Formula  Symmetry  System  Functional  Atomic volume [Å^3/atom]  experiment
NbHfSe$_{4}$  P2/m  -  optB88-vdW  24  -
In2BNP2  Cm  -2.25% uniaxial strain along [001]  optPBE-vdW  18  -
AlCuGe$_{2}$O$_{6}$  R3  pressurized to 8 GPa  PET-OMat-S (machine-learned potential)  9  -
carborundum  C2/m  ε_[100] = -1.2%, uniaxial  TPSS  11  unstrained SiC (R3m): volume = 10.33 Å³/atom (diffraction)
Zr5TiN6  P-3m1  -  PET-OMAD-S (machine-learned potential)  11  -
WBaSe$_{4}$  I4$_{1}$/a  -  PBEsol  31  -
Ge$_{2}$Sn$_{4}$SiC  Amm2  ε_[100] = -1.6%, uniaxial  PET-MAD-S 1.6 (machine-learned potential)  25  -
ordered TlGaS$_{1.5}$Te$_{0.5}$  P3m1  pressurized to 1 GPa  LDA  25  -